Q: What does DFT (PBE) give for Eu2In (Pnma)?
A: The magnetization M is 0.00 μB/atom.
In the lab, Eu2In (Pnma) shows a net moment of 4.8 μB/atom (a lower bound, at 5 K, by magnetisation in high fields, on a polycrystal).

Q: What does r²SCAN+rVV10 give for FeTiO2 (R-3m)?
A: The magnetization M is 1.15 μB/atom.

Q: What does PBE+U give for MnBeO₂ (I4̄2d, no. 122)?
A: The magnetization M is 0.00 μB/atom.

Task: estimate the r²SCAN+rVV10 result for Mg₃PN (P6₃/mmc, no. 194).
Answer: magnetization M 0.00 μB/atom

Q: What does DFT (PBE) give for GaNi₁₂Si₆ (R3̄m, no. 166)?
A: The magnetization M is 0.00 μB/atom.

Q: What does DFT (r2SCAN) give for CoS (Fm3̄m, no. 225)?
A: The magnetization M is 0.00 μB/atom.

Task: estimate the DFT (r2SCAN) result for Y₄Ba₃O₉ (R3̄c, no. 167).
Answer: magnetization M 0.00 μB/atom

Q: What does hybrid DFT (HSE06) give for YKCs₂F₆ (Fm3̄m, no. 225)?
A: The magnetization M is 0.00 μB/atom.

Q: What does hybrid DFT (HSE06) give for WLuLiO₅ (P2₁/c, no. 14)?
A: The magnetization M is 0.00 μB/atom.

Q: What does DFT (r2SCAN) give for CaCl2 (R-3m)?
A: The magnetization M is 0.00 μB/atom.

Q: What does r²SCAN+rVV10 give for Mn₃K₂S₄ (Ibam, no. 72)?
A: The magnetization M is 0.00 μB/atom.

Task: estimate the DFT (r2SCAN) result for Ni₂CuO₃ (C2/m, no. 12).
Answer: magnetization M 0.00 μB/atom

Task: estimate the DFT (r2SCAN) result for Mn2VO4 (Imma).
Answer: magnetization M 0.00 μB/atom

Q: What does DFT (r2SCAN) give for WFe4NiAl4 (P4/nmm) (remark: the magnetic order is undecided)?
A: The magnetization M is 0.00 μB/atom.

Q: What does DFT (r2SCAN) give for ZnEuCsO₃ (Cmcm, no. 63) (remark: the magnetic order is undecided)?
A: The magnetization M is 1.00 μB/atom.

Q: What does DFT (r2SCAN) give for VOs (Pm-3m)?
A: The magnetization M is 0.37 μB/atom.

Q: What does DFT (r2SCAN) give for KBi2 (Fd-3m)?
A: The magnetization M is 0.00 μB/atom.

Q: What does DFT (r2SCAN) give for IrS₂ (Pa3̄, no. 205) (remark: the magnetic order is undecided)?
A: The magnetization M is 0.22 μB/atom.

Task: estimate the DFT (r2SCAN) result for MnV₃B₂ (Amm2, no. 38).
Answer: magnetization M 0.03 μB/atom

Task: estimate the DFT (r2SCAN) result for CsK4Br5 (I4/mmm).
Answer: magnetization M 0.00 μB/atom

Task: estimate the r²SCAN+U result for Fe2VO5 (Cmc21).
Answer: magnetization M 0.00 μB/atom

Q: What does r²SCAN+U give for CrMn₂F₆ (P2₁/c, no. 14)?
A: The magnetization M is 0.00 μB/atom.

Q: What does DFT (PBE) give for PtEu₂ (Pa3̄, no. 205)?
A: The magnetization M is 4.68 μB/atom.

Task: estimate the hybrid DFT (HSE06) result for ZrNaSe₂ (R3̄m, no. 166).
Answer: magnetization M 0.00 μB/atom

Q: What does DFT (PBE) give for Os₂NdSi₂ (I4/mmm, no. 139) (remark: 4f moments left out)?
A: The magnetization M is 0.00 μB/atom.

Q: What does DFT (r2SCAN) give for CuPbCs₂F₆ (I4/mmm, no. 139)?
A: The magnetization M is 0.00 μB/atom.

Q: What does DFT (PBE) give for GaEu (Pm3̄m, no. 221)?
A: The magnetization M is 0.00 μB/atom.

Task: estimate the r²SCAN+rVV10 result for Bi2ZrS4 (R-3m).
Answer: magnetization M 0.00 μB/atom

Q: What does DFT (PBE) give for EuBa₂I₆ (R3̄, no. 148)?
A: The magnetization M is 0.78 μB/atom.

Q: What does r²SCAN+U+rVV10 give for TiMnLiI₆ (P312, no. 149) (remark: the magnetic order is undecided)?
A: The magnetization M is 0.00 μB/atom.

Task: estimate the r²SCAN+D3 result for CuTe₂I (P2₁/c, no. 14).
Answer: magnetization M 0.00 μB/atom

Q: What does DFT (PBE) give for CoW₂B₂ (Immm, no. 71)?
A: The magnetization M is 0.00 μB/atom.